When Re3B (Cmcm) is measured, a = 2.89, b = 9.313, c = 7.258 Å (diffraction, on the paper's own axes). revPBE+D3 gives Re3B (Cmcm) a unit-cell parameter a of 2.877 Å, a b of 9.314 Å and a c-axis lattice parameter of 7.260 Å.

When HgCl2 (Pnma) is measured, a = 12.776, b = 5.986, c = 4.333 Å (on the paper's own axes). vdW-DF2 predicts that orthorhombic HgCl2 (Pnma, No. 62) has a unit-cell parameter a of 13.029 Å, a b of 6.251 Å and a c-axis lattice parameter of 4.473 Å.

Experimentally, AuTm (Pm-3m) has a = 3.516 Å (CsCl type, 298 K). rVV10 predicts that B2 AuTm has a unit-cell parameter a of 3.576 Å.

As measured, RbClO3 (R3m) has a = 6.09, c = 8.13 Å (G0_7 type). r²SCAN+rVV10 gives rhombohedral RbClO3 (R3m, No. 160) a unit-cell parameter a of 6.022 Å and a c-axis lattice parameter of 7.898 Å.